DFT results

* Mn3Fe2Co2 (Fmmm), +1.6% uniaxial strain along [001]: r²SCAN electronic density of states near the Fermi level (within about 0.2 eV) 0.625 states/eV per atom, DOS spin polarization near E_F -52.32 %, largest atomic spin magnetic moment 3.690 μB, energy difference ΔE with respect to the unstrained lattice 2.085 meV per atom, uniaxial tensile stress (negative in compression) 3.255 GPa
* coesite (SiO₂): MVS electron band mass 0.48 m_e [experiment: SiO2 (amorphous): electron mass = 0.5 m_e (film, tunnelling effective mass, thermally grown thin oxide, Fowler-Nordheim tunnelling)]
* trigonal BaZnO₂ (P3₁21): DD-RSH-CAM theoretical energy band gap 5.2 eV
* Cd7S2Se2Te3 (C2/m): GGA-PBEsol electronic density of states near the Fermi level (within about 0.4 eV) 0.240 states/eV per atom
* CuIn5 (P4/mmm), -1.5% biaxial strain in the (100) plane: GGA-PBEsol cell volume per atom 22 Å³ per atom
* tetragonal BaAgPO₄ (P4̄2₁m): GGA-PBEsol electron band mass 0.54 m_e
* triclinic TaNb₂MoC₄ (P1), Cm-ordered: GGA-PBEsol cell volume per atom 11 Å³ per atom
* monoclinic Se (C2/m): rev-vdW-DF2 cell volume per atom 27 Å³ per atom [experiment: Se (P21/c): volume = 29.25 Å³/atom (150 K, diffraction)]
* orthorhombic ZrV₂C₂ (Immm), lattice parameters set to ZrNb₂C₂ values: SCAN+rVV10 theoretical energy band gap 0.0 eV
* brookite TiO2 (Pbca), -0.75% biaxial strain in the (001) plane: r²SCAN directional harmonic mean hole mass ⟨1/m_h*⟩⁻¹ 1.475 m_e, energy difference ΔE with respect to the unstrained lattice 1.463 meV per atom, average in-plane stress (σ_xx + σ_yy)/2 (tensile > 0) -2.518 GPa [experiment: unstrained TiO2 (anatase, I41/amd): hole mass = 0.8 m_e (298 K)]
* YGa3Al2N6 (C222): mBJ electron band mass 0.31 m_e
* hexagonal Fe₃SnS₂ (P6₃/mmc): DFT-LDA electronic density of states near the Fermi level (within about 0.4 eV) 0.842 states/eV per atom, DOS spin polarization near E_F -25.92 %, shear modulus (VRH average) 22.35 GPa, E_Hill 59.58 GPa, C11 191.4 GPa, C12 135.3 GPa
* triclinic NaMnPO₅ (P1̄): GGA-PBEsol cell volume per atom 10 Å³ per atom
* tetragonal Ca₂Au₄Zn₃Ga (P4̄m2): DFT-LDA (remark: doubtful) electronic density of states near the Fermi level (within about 0.2 eV) 0.427 states/eV per atom
* trigonal CdZnSe₂ (P3m1): PBEsol+D3(BJ) directional harmonic mean hole mass ⟨1/m_h*⟩⁻¹ 0.204 m_e
* monoclinic SrCaPtCuAl₄ (C2), C2-ordered: HSE (remark: doubtful: it includes the strain energy of another functional's geometry) configurational energy (Amm2 ordering taken as zero) 4.510 meV per atom
* monoclinic Pt₂CuAl (P2/m): HSE electronic density of states near the Fermi level (within about 0.2 eV) 0.322 states/eV per atom, mean Fermi velocity ⟨v_F⟩ 7.486 10⁵ m/s
* orthorhombic V₅P₆ (Cmmm): GGA-PBEsol E_f -0.4 eV/atom
* tetragonal Eu₂Zn₇Al (P4̄m2): GGA-PBEsol (remark: doubtful: the k-mesh, or the interpolation on it, may be too coarse) cell length a 4.177 Å, c 10.63 Å
* hexagonal AuCoO₂ (P6₃/mmc), -0.75% [0001] uniaxial strain: r²SCAN cell volume per atom 11 Å³ per atom
* Co2Cu2In2BiSb (P1), P1 order with 67% unlike pairs: HSE (remark: doubtful: it includes the strain energy of another functional's geometry) configurational energy (Pm ordering taken as zero) -3.849 meV per atom
* tetragonal CaAg₂Se₄ (I4₁/a), pressurized to 3 GPa: GGA-PBEsol theoretical energy band gap 0.0 eV
* orthorhombic CrAl₂ (Pnma), nonmagnetic calculation: SOGGA electronic density of states near the Fermi level (within about 0.4 eV) 0.933 states/eV per atom, energy relative to the FM-initialized state 135.3 meV per Cr atom
* hexagonal Mo₃Ge (P6₃/mmc): r²SCAN electronic density of states near the Fermi level (within about 0.2 eV) 0.578 states/eV per atom
* orthorhombic NbMoB₂ (Amm2): PBEsol+DMFT largest local d moment surviving at long times in the paramagnet 0.088 μB, maximum instantaneous local moment of a d shell 1.716 μB, mass enhancement m*/m 1.077
* tetragonal CdSnP₂ (P4̄m2): r²SCAN cell volume per atom 25 Å³ per atom
* Ag6Cu (R-3): r²SCAN incompressibility 109 GPa
* tetragonal MgIr₂Ga₂ (P4/mbm): GGA-PBEsol electronic density of states near the Fermi level (within about 0.2 eV) 0.249 states/eV per atom
* rhombohedral Ta₂W₃Ti₂ (R3̄m): SCAN electronic density of states near the Fermi level (within about 0.2 eV) 1.071 states/eV per atom
* tetragonal ZnCdSi₂As₄ (I4̄): PBEsol+D3 lowest optical phonon frequency at Γ (imaginary shown as negative) 47.38 cm-1
* Ce2NiRh5B2 (I4/mmm): r²SCAN (remark: doubtful: it includes the strain energy of another functional's geometry) E_f -0.7 eV/atom
* tetragonal LaFe₂CoC (P4/mmm): HLE17 electronic density of states near the Fermi level (within about 0.2 eV) 0.827 states/eV per atom, DOS spin polarization near E_F -88.21 %, largest atomic spin magnetic moment 2.627 μB